At the BLYP level, MnGeAs2 (I-42d) shows a local spin moment on Mn of 3.77 Bohr magnetons.
At the PBE0 level, tungsten oxytetrafluoride (WOF₄) (P-1) (remark: it relaxed far from the starting structure) shows a calculated minimum vertical gap between the valence and conduction bands of 7.38 eV.
According to G₀W₀@r2SCAN, Ag3CuS2 (I41/amd) (on the r2SCAN structure) has a calculated minimum vertical gap between the valence and conduction bands of 0.96 eV. Experiment gives Ag3CuS2 (I41/amd) a band gap of 1.05 eV (tetragonal, 298 K, direct, approximate value).
According to revPBE, FeAl2O4 (Fd-3m) has an E_f of -2.23 eV atom⁻¹. In experiments on it, the formation enthalpy is -1969 kJ/mol (298 K).
According to BLYP, γ-Ge3N4 (Fd-3m) has a bulk modulus B of 185 GPa. Experiment gives Ge3N4 (Fd-3m) a bulk modulus of 295 GPa (γ, spinel, equation of state).
At the MACE-MPA-0 (a learned potential that was trained on PBE), at its own relaxed structure and not DFT's level, cubic niobium-tin shows an E_f of -0.20 eV atom⁻¹. In the lab, NbSn0.3333 (alloy, Pm-3n) shows a formation enthalpy of -21.59 kJ/mol (298 K, Knudsen effusion mass spectrometry at high temperature).
At the HSE06+D3 level, AgAlTe2 (I-42d) shows a cell volume per atom of 29.2 Å³/atom. Experiment gives AgAlTe2 (I-42d) a volume of 29.31 Å³/atom (diffraction).
At the r2SCANh level, CsCl-type thallium bromide (Pm-3m) (remark: of the electrons alone, at long wavelengths) shows an index of refraction (n) of 2.29 and an optical birefringence of 0.000. Measurements on it find a refractive index of 2.35 (at 5000 nm).